r²SCAN gives Ag substituting for Pd (site 1 of 5) in MgVPd14 [P4/mmm] (1 in 28) a cell length a of 5.518 angstrom, a lattice parameter c of 7.847 angstrom, an average distance from the dopant site to its 12 nearest neighbors of 2.810 angstrom and a ΔV/V (per-atom volumes) of 0.521 %.
GGA-PBEsol predicts that In₂AsSb [P4̄m2] has a calculated band-gap energy of 0.00 eV. In the lab, InAs0.50Sb0.50 (alloy, zinc blende, F-43m) shows a band gap of 0.11 eV (film, 5 K, magneto-infrared transmission).
WC predicts that Na substituting for Ga (site 2 of 2) in hexagonal Ga2S3 [P61] (1 in 12) (remark: doubtful: it includes the strain energy of another functional's geometry) has a substitutional energy of 0.41 eV.
r²SCAN+D3(BJ) predicts that a (101̄0)-oriented surface of Hf₃IrAl₃Si₂ (hafnium iridium aluminum silicide) [P6̄2m] (slab thickness = 5.7 Å) has a DOS near EF (about ±0.2 eV) of 0.367 states/eV per atom.